Simulation summary

zirconium disulfide (space group P-3m1), at p = 3 GPa; r2SCAN+rVV10; volume: 21.3 A^3/atom
cobalt(II) selenide (space group P63/mmc), using the TiSe cell parameters; revPBE; magnetic moment: 0.67 μB/atom
L10 MnNi, at p = 9 GPa; MEAM (force field); volume: 11.1 A^3/atom [experiment: MnNi (P4/mmm) at ambient pressure: volume = 11.89 Å³/atom (diffraction)]
Cs2TiCl6 (space group Fm-3m); PBE; calculated lowest direct band-gap energy E_dir: 2.298 eV
CdGeAs4N2 (space group P-6m2); MACE-MPA-0 (machine-learned potential) (remark: doubtful: it relaxed to a cell whose proportions differ from the given one's by over 8%; without LO-TO splitting); highest phonon wavenumber at q = 0 (without LO–TO splitting): 529 cm-1
Sr2MnSi3 (space group Pnnm); PBE; length of lattice vector a: 11.11 angstrom; length of lattice vector b: 11.23 angstrom; c lattice constant: 4.408 angstrom
Hf2SSe3 (space group P-3m1), 25% unlike-species pairs, P-3m1 ordering; MACE-MPA-0+D3(BJ) (machine-learned potential); enthalpy of formation: -1.46 eV/atom
SrTiPt2Ga2 (space group Imm2), at p = 0.5 GPa; PBE; volume: 19.9 A^3/atom
ferroelectric lithium tantalate, under uniaxial strain of +1.5% in the [11-20] direction; PBEsol (remark: doubtful); harmonic average of the effective mass of holes over crystal directions: 2.132 mₑ
CoPd2Ni (space group P2/m); EAM (force field); lowest optical phonon frequency at Γ (imaginary shown as negative): 83.15 cm-1
HfZr2VN4 (space group Pmm2), under uniaxial strain of -1.2% in the [010] direction; PBE; density of states within about 0.2 eV of the Fermi energy: 0.453 states/eV per atom; spin polarization ratio near the Fermi energy: 22.09 %; maximum atom-resolved spin moment: 1.414 μB; elastic strain energy: 2.822 meV/atom; uniaxial stress (tension positive): -6.515 GPa
GeSi2N4 (space group Cc); HSE06@PBE; calculated lowest direct band-gap energy E_dir: 4.857 eV